{"compound": "La6ZnGa5", "space_group": "Immm", "method": "PET-MAD-S 1.6 (machine-learned potential)", "remark": "without LO-TO splitting", "highest zone-center phonon frequency [cm-1]": 129}
{"compound": "monoclinic CuNbO3", "space_group": "P21/c", "method": "DFT-HSE06", "calculated band gap [eV]": 1.8, "experiment": "CuNbO3 (C2/m): band gap 1.89 eV (powder, diffuse reflectance)"}
{"compound": "rhombohedral FeCuO3", "space_group": "R-3", "system": "(0001)-oriented surface, 4.5 Å film", "method": "DFT-r2SCAN", "remark": "not the ground state", "surface energy [J/m2]": 0.6}
{"compound": "monoclinic Au9Sn", "space_group": "C2/m", "system": "(100)-oriented surface, 18.6 Å film", "method": "HISS", "remark": "doubtful: it includes the strain energy of another functional's geometry", "surface energy [J/m2]": 1.0}
{"compound": "orthorhombic Bi4SO3Te2", "space_group": "C222", "method": "DFT-HSE06", "remark": "doubtful: it includes the strain energy of another functional's geometry", "energy of mixing from Bi2O2Te and Bi2S2Te in the I4/mmm structure [meV/atom]": 97.75}
{"compound": "B2 USb", "system": "(110)-oriented surface, 15.6 Å film", "method": "DFT-PBEsol", "net magnetic moment [μB/atom]": 1.4}
{"compound": "SrIn8", "space_group": "I4/mmm", "method": "DFT-r2SCAN", "density of states within about 0.4 eV of the Fermi level [states/eV per atom]": 0.424}
{"compound": "BaInSnH", "space_group": "P3m1", "system": "Si substituting for In, 1 in 9", "method": "r2SCAN+rVV10", "remark": "doubtful", "substitution energy [eV]": 0.9}